Task: estimate the HSE06 result for the ordered Hg0.4Zn0.6Se0.2Te0.8 (11-20) surface in R3m (8.7 Å slab).
Answer: computed direct gap E_g,dir 1.842 eV

Q: What does r2SCAN+D3(BJ) give for the (100) surface of BaZnO2 in Pna21 (6.3 Å film)?
A: The computed direct gap E_g,dir is 2.397 eV.

Task: estimate the WC result for the Cs2TeI4 (101) surface in I4/mmm (19.3 Å slab).
Answer: computed direct gap E_g,dir 1.551 eV

Q: What does LDA give for Rb2Au2SeTe in Amm2 (remark: doubtful: the cells may differ in a second way, such as a distortion that only some of them made, so their differences needn't come from the stated change)?
A: The computed direct gap E_g,dir is 1.734 eV.

Q: What does PBEsol+D3(BJ) give for the ordered Cd0.5Zn0.5S0.5Se0.5 (110) surface in Pmn2_1 (14.0 Å slab)?
A: The computed direct gap E_g,dir is 1.404 eV.
As measured, Cd0.5Zn0.5S0.5Se0.5 (wurtzite, P63mc) has a band gap of 2.45 eV (film, 300 K, optical transmission).

Q: What does HSEsol give for AlNbO4 in P21212?
A: The computed direct gap E_g,dir is 4.138 eV.

Task: estimate the HISS+SOC result for BaAgBi in P4/nmm (remark: doubtful: the gap is so narrow that the bands may be crossed or inverted).
Answer: computed direct gap E_g,dir 0.065 eV

Q: What does r2SCAN-L give for RbAuSe in Cmcm?
A: The computed direct gap E_g,dir is 2.174 eV.

Task: estimate the PBEsol result for ordered MgS0.5Se0.5 in I-42d.
Answer: computed direct gap E_g,dir 2.829 eV

Task: estimate the r2SCAN result for the (100) surface of MgZnO2 in Pna21 (14.1 Å film).
Answer: computed direct gap E_g,dir 2.419 eV
Experiment gives MgZnO2 (alloy, P63mc) a band gap of 4.5 eV (film).

Task: estimate the LDA result for the (100) surface of Mg2CdS2Se in Cmc21 (6.2 Å film).
Answer: computed direct gap E_g,dir 2.486 eV

Q: What does WC give for the MgPb2S2Se (11-20) surface in P3m1 (8.1 Å slab)?
A: The computed direct gap E_g,dir is 1.909 eV.